Computed values

MoWS4 (P-6m2), neutral S vacancy (next to 3 W), under -1% of biaxial strain in the (0001) plane, 24-atom cell by GFN1-xTB (tight binding) -> calculated widest gap near the Fermi level 0.331 eV, calculated gap between filled and empty levels 0.331 eV; vs measured: undoped MoWS4 (alloy, P63/mmc): band gap 1.4 eV (photoluminescence at ambient conditions)
ZrHfO4 (P-4m2), F-on-O substitution (FO) (next to 2 Hf), 1 out of 16 by optB88-vdW -> calculated widest gap near the Fermi level 4.126 eV, calculated gap between filled and empty levels 0.000 eV
ZrHf3O8 (Pmm2), neutral missing O atom (VO) (site 1 of 6), 48-atom supercell by HSE06 hybrid DFT -> calculated widest gap near the Fermi level 3.320 eV, calculated gap between filled and empty levels 2.141 eV
InSc2YN4 (I-4m2) by HSE06 hybrid DFT -> calculated widest gap near the Fermi level 1.793 eV, calculated gap between filled and empty levels 1.793 eV
ZnSiO3 (Ibam), In-on-Si substitution (InSi), 25% In doping by GGA-PBEsol -> calculated widest gap near the Fermi level 2.445 eV, calculated gap between filled and empty levels 0.022 eV
SnGe4STe4 (Cm), neutral Sn antisite on the Ge site (SnGe) (site 4 of 4), 30-atom supercell by HSE06@PBE (remark: doubtful: the k-points may have missed a band edge, or a crossing of bands) -> calculated widest gap near the Fermi level 0.974 eV, calculated gap between filled and empty levels 0.974 eV
TaLaBa2O6 (Pm) by HSEsol -> calculated widest gap near the Fermi level 4.291 eV, calculated gap between filled and empty levels 4.291 eV
InAs, neutral missing As atom (VAs), 32-atom supercell by WC -> calculated widest gap near the Fermi level 0.405 eV, calculated gap between filled and empty levels 0.000 eV; vs measured: undoped InAs (F-43m): band gap 0.35 eV (bulk)